* Sn6STe5 in P-3m1, lattice fixed to that of Pb6STe5: PBEsol (remark: doubtful) density of states N(E) averaged over approximately EF ± 0.4 eV 0.094 states/eV per atom
* In3AlP3Sb in Pmm2: r2SCAN (remark: without LO-TO splitting) highest-frequency Γ mode without LO–TO splitting 391 cm⁻¹
* Sr2NI in P63/mmc, 0.5 GPa: HISS+SOC calculated Eg (direct) 3.368 eV
* Al2MnNb in Imm2: SCAN+rVV10 volume per atom 13.9 Å³/atom
* SrAgO2 in C2/m: r2SCAN E_f -1.65 eV per atom
* Ir2Co4AlGa5 in I4/mmm: SevenNet-l3i5 (machine-learned potential) volume per atom 12.7 Å³/atom
* Mg3STe2 in Imm2: HISS calculated bandgap energy 3.23 eV
* AuCs2Br in P4/mmm: LDA E_f -1.21 eV per atom
* Ni2AuIn in P4/mmm: LDA (remark: doubtful) average Fermi velocity 3.955 10⁵ m/s
* Sr2H3Br in P-3m1, lattice fixed to that of Ba2H3Br: HSE06 (remark: without LO-TO splitting) highest-frequency Γ mode without LO–TO splitting 825 cm⁻¹
* Sc4Ba4AsP3 in I4mm: r2SCAN E_f -1.11 eV per atom
* CuRuHfMg in F-43m: HSE06 calculated bandgap energy 0.00 eV
* AlCu2Ni in P4/mmm: optB86b-vdW volume per atom 11.8 Å³/atom
* NiCuMo2 in Pmm2: OFR2 E_f 0.11 eV per atom
* hexagonal FeGe, -3.6% strain along the [1-100] axis, no transverse cell relaxation: r2SCAN (remark: without LO-TO splitting) highest-frequency Γ mode without LO–TO splitting 339 cm⁻¹; vs measured: unstrained FeGe (cubic B20, P213): highest zone-centre phonon 290 cm⁻¹ (single crystal, far-infrared reflectivity)
* NbAg3S2TeSe in Cm, under biaxial strain of +2% in the (001) plane, other dimensions fixed: r2SCAN calculated bandgap energy 1.46 eV
* ordered Ge0.5Si2.5N4 in F-43m, [111] axis strained uniaxially by +1.6%: r2SCAN (remark: without LO-TO splitting) highest-frequency Γ mode without LO–TO splitting 972 cm⁻¹
* Ba2InGa3 in Cm: PBEsol E_f -0.51 eV per atom
* WLiCs2F6 in Fm-3m: r2SCAN+D3(BJ)+SOC density of states N(E) averaged over approximately EF ± 0.2 eV 1.060 states/eV per atom
* Ga2InP3 in P3m1, under biaxial strain of +1.6% in the (0001) plane, other dimensions fixed: LDA calculated Eg (direct) 0.792 eV
* VTiZrN3 in P312: r2SCAN crystallographic density Dx 6.091 g/cm^3, avg. NN distance rNN 2.161 Å, cell length a 5.224 Å, c-axis lattice parameter 5.354 Å, avg. NN distance at the V site (6 neighbors) 2.196 Å
* NiV4 in C2/m, (001) plane strained biaxially by +3%: HSE06 volume per atom 12.9 Å³/atom
* MoWTaNb in Pmmm: HSEsol (remark: without LO-TO splitting) highest-frequency Γ mode without LO–TO splitting 260 cm⁻¹
* AsSb3STe5 in R3m: rVV10 E_f -0.11 eV per atom
* CdBa3O4 in Cmmm: DSH (remark: doubtful: the step to a band edge, which was taken from another method's bands, may not hold here) calculated bandgap energy 3.93 eV
* Co2SbAsSe2 in P21, on the lattice of Co2SbAsS2: r2SCAN (remark: without LO-TO splitting) highest-frequency Γ mode without LO–TO splitting 348 cm⁻¹
* SnMnNa2I6 in R3: HISS calculated bandgap energy 2.88 eV
* Mg3GeC2N6 in C2/m: PBEsol total (electronic + ionic) dielectric constant 13.4
* BiAgS in Pnma: PET-OMat-S (machine-learned potential) bulk modulus B 33 GPa
* Fr5CuO2Te in P4/mmm, -1% biaxial strain in the (110) plane: HSE06 cell length a 6.109 Å, c-axis lattice parameter 9.622 Å, crystallographic density Dx 6.189 g/cm^3, avg. NN distance rNN 2.750 Å, shortest Cu nearest-neighbour distance 1.796 Å, maximum first-shell Cu–neighbour separation r_max 1.796 Å
* TiWSe2Te2 in P-6m2: PBEsol+DMFT largest persistent d-electron local moment in the paramagnet 0.152 Bohr magnetons, max. instantaneous d moment 1.603 Bohr magnetons, quasiparticle mass enhancement 1.096
* MnTl2Cl5Br in I4mm, lattice fixed to that of Cs2MnCl5Br: HSE06 avg. NN distance rNN 2.546 Å, avg. NN distance at the Tl site (12 neighbors) 3.764 Å